Simulation summary

Within r²SCAN+rVV10, a (210)-oriented surface of orthorhombic nitrosyl tetrafluoroborate in Pnma is found to have a γ_surf of 0.20 J/m^2.

MgAg2Sb in I4/mmm was studied in r²SCAN, from the Fermi surface, where its average Drude plasma frequency equals 5.76 eV.

Within r²SCAN+rVV10, a (411)-oriented surface of cubic SiCF8 in P-43m is found to have a γ_surf of 0.08 J/m^2.

monoclinic HfTa5C5 in C2/m was studied in r²SCAN, where its net spin moment equals 0.00 Bohr magnetons per atom.

Within r²SCAN+rVV10, cubic Ba2SnSbO6 in Fm-3m is found to have a lowest of the three principal plasma energies of 3.67 eV, a second-largest principal plasma energy ħω_p as a fraction of the largest of 1, a solar-weighted absorptance of a planar surface of 59 %, a luminous transmittance in daylight (10 nm film) of 95 %, a plasmonic quality factor −ε_1/ε_2 at 633 nm of 0.00 and a reflectivity R(λ = 633 nm) of 9 %.

Within HSE, triclinic Sb8O8BrCl3F4 in P1 is found to have a theoretical energy gap of 3.89 eV.

orthorhombic Ru5Si3 in Pbam (spin-orbit: if heavy) was studied in anisotropic Eliashberg theory in r²SCAN, where its anisotropic Eliashberg T_c (r2SCAN, with any spin-orbit correction) equals 5.4 K.

Within r²SCAN, a (11-2)-oriented surface of monoclinic MnFe6Co2 in C2/m is found to have a γ_surf of 2.46 J/m^2.

Within HSE, Ag2V2Te3 in P63/mmc is found to have a theoretical energy gap of 1.83 eV.

monoclinic In3AsSe3 in Cm was studied in r²SCAN+rVV10, where its average volume per atom equals 29.2 Å^3/atom.

Within HSE, tetragonal Th2Ge2NbN7 in P-42_1m is found to have a theoretical min. direct gap of 3.66 eV, a theoretical band gap with SOC of 3.54 eV, a calculated density of 7.73 g/cm³ and an energy above the convex hull of competing phases of 7 meV/atom.

Within r²SCAN+U, monoclinic Ba2V3O9 in P2_1 is found to have an average volume per atom of 14.9 Å^3/atom. Experiment gives it a volume of 14.70 Å³/atom (diffraction).

Within strained cells' stresses (r²SCAN), rhombohedral Co4Ge3Sb6Te3 in R-3 (temperature: 300, bands: hse06, carriers: electrons, doping: 19) is found to have a longitudinal elastic modulus (AMSET input) of 175 GPa.

Within GGA-PBEsol, tetragonal TiV3O in P4/mmm is found to have an average volume per atom of 11.8 Å^3/atom.

2H-copper(I) aluminate (temperature: 300, grain: 20) was studied in Boltzmann equation in r²SCAN, where its average κ_L at 300 K (BTE, r2SCAN) equals 63.14 W/m·K, its r2SCAN BTE phonon thermal conductivity κ_ph in the direction of poorest heat conduction at 300 K equals 55.28 W/m·K, its lattice thermal conductivity anisotropy ratio κ_max/κ_min at 300 K (BTE, r2SCAN) equals 1.43, its mean relative spectral width of the phonon modes at 300 K from Boltzmann transport theory at the r²SCAN level equals 1.42 %, its fraction of the phonon thermal conductivity carried by interband tunneling at 300 K (r2SCAN BTE) equals 0.35 % and its direction-averaged κ_L (r2SCAN, 300 K, 20 nm grains) equals 16.3 W/m·K. When CuAlO2 (delafossite, R-3m) is measured, the thermal conductivity is 3.5 W/(m K) (298 K).

orthorhombic La5Zn2O2 in Ima2 was studied in r²SCAN+rVV10, where its calculated density equals 6.09 g/cm³, its energy above the convex hull of competing phases equals 74 meV/atom, its atomization energy per atom equals 4.82 eV per atom and its electronic density of states at the Fermi level N(E_F) equals 0.54 per eV per atom.